CsVO2 [I-42d], start: HSE06
functional: spin-polarised G₀W₀@HSE06 (with PBE+U's spin-orbit coupling added)
band gap by G0W0 from HSE06 with spin-orbit coupling: 3.34 eV
splitting of the conduction edge between the spins by G0W0 from HSE06 with spin-orbit coupling: 0.00 eV
margin from the conduction edge up to the lowest empty d level by G0W0 from HSE06 with spin-orbit coupling: 0.00 eV

monoclinic As1 O2 Tl1 [Cc]
functional: r²SCAN+rVV10
bulk modulus: 23 GPa

orthorhombic Be1 C2 Ca1 O6 [C222_1]
functional: r2SCAN meta-GGA
magnetic moment: 0.00 μB/atom

quadruple perovskite CaCu3Mn4O12
functional: r2SCAN meta-GGA
largest atomic moment: 2.42 μB
magnetisation: 0.57 T

monoclinic Fe1 Na2 O4 Ti1 [P2/m]
functional: HSE06 hybrid DFT
calculated band gap: 0.88 eV

tetragonal cobalt(II,III) oxide (Co3O4) [I-4]
functional: r²SCAN+U
largest atomic moment: 2.75 μB
magnetisation: 0.38 T
lead of parallel spins over the best other order: -177 meV per magnetic atom
expt.: Co3O4 (spinel, Fd-3m): ordered moment 3.4 μB (for Co, neutron diffraction)

Ruddlesden-Popper Sr3Cr2O7
functional: GGA-PBE
bulk modulus: 143 GPa

hexagonal As1 Cs1 Sn1 [P6_3mc]
functional: r2SCAN meta-GGA
density: 4.99 g/cm³
energy above competing phases: 18 meV/atom
cohesive energy: 2.73 eV/atom

tetragonal Cl4 K1 Tl1 [I4_1/a]
functional: GGA-PBE
volume: 33.3 Å³/atom
expt.: volume 30.33 Å³/atom (diffraction)

tetragonal Fe1 O6 Ra2 Ta1 [P4/mmm]
functional: r²SCAN+U
volume: 14.6 Å³/atom

cubic Pt3 Sb4 Th3 [I-43d]
functional: r²SCAN+rVV10
formation energy: -1.27 eV/atom

brownmillerite-type Sr2MnAlO5, transition: Néel
functional: r²SCAN+U fit to orders, mean field
mean-field Néel temperature by the fit to orders: 94 K

orthorhombic iodine monobromide (IBr) [Cmcm]
functional: r²SCAN+rVV10
density: 4.71 g/cm³
energy above competing phases: -21 meV/atom
cohesive energy: 1.54 eV/atom
expt.: IBr (Cmc21): density 4.42 g/cm³ (298 K)

rhombohedral Au2 K4 Pt1 [R-3m]
functional: HSE06 hybrid DFT
magnetic moment: 0.00 μB/atom

monoclinic Co1 Nb1 O4 [C2/m]
functional: r2SCAN meta-GGA
formation energy: -2.20 eV/atom

monoclinic La1 O6 Ta1 Th1 [Cc]
functional: HSE06 hybrid DFT
calculated band gap: 5.50 eV

tetragonal Ba2 Fe3 O8 Y1 [P4/mmm]
functional: r2SCAN meta-GGA
density: 6.07 g/cm³
energy above competing phases: 10 meV/atom
cohesive energy: 5.73 eV/atom

trigonal Fe3 O7 Ti1 Tl1 [P312]
functional: r²SCAN+U
formation energy: -1.97 eV/atom

orthorhombic Hf2 K1 Lu1 O6 [Pmc2_1]
functional: GGA-PBE
density: 8.39 g/cm³
energy above competing phases: 26 meV/atom
cohesive energy: 6.85 eV/atom

triclinic Cs2 F9 Sb1 Tl4 [P1]
functional: HSE06 hybrid DFT
calculated least direct gap: 4.41 eV

rhombohedral Fe2 Mn1 O6 V1 [R3]
functional: r2SCAN meta-GGA
density: 5.20 g/cm³
energy above competing phases: 22 meV/atom
cohesive energy: 5.46 eV/atom
states at Fermi level: 0.23 per eV per atom

orthorhombic Mn1 Pt1 Si1 [Pnma]
functional: r2SCAN meta-GGA
volume: 14.5 Å³/atom

tetragonal thorium silicate (ThSiO4) [I4_1/a]
functional: GGA-PBE
formation energy: -3.27 eV/atom
expt.: ThSiO4 (thorite, I41/amd): formation enthalpy -2117.5 kJ/mol, or -3.6577 eV/atom (298.15 K)

half-Heusler titanium cobalt antimonide
functional: r2SCAN meta-GGA
bulk modulus: 154 GPa